First-principles data

crystal, space group, system, lab value, theory, theoretical E_g^dir [eV]
ordered Bi₂S₁.₅Te₁.₅, "P2/m, monoclinic", -, "Bi2S1.5Te1.5 (alloy, R-3m): band gap 0.2 eV (ARPES at 10-80 K)", PBE+D3(BJ), 0.151
Ba2TiSnO6, P4/mmm, +2% biaxial strain in the (001) plane, -, PBEsol, 2.027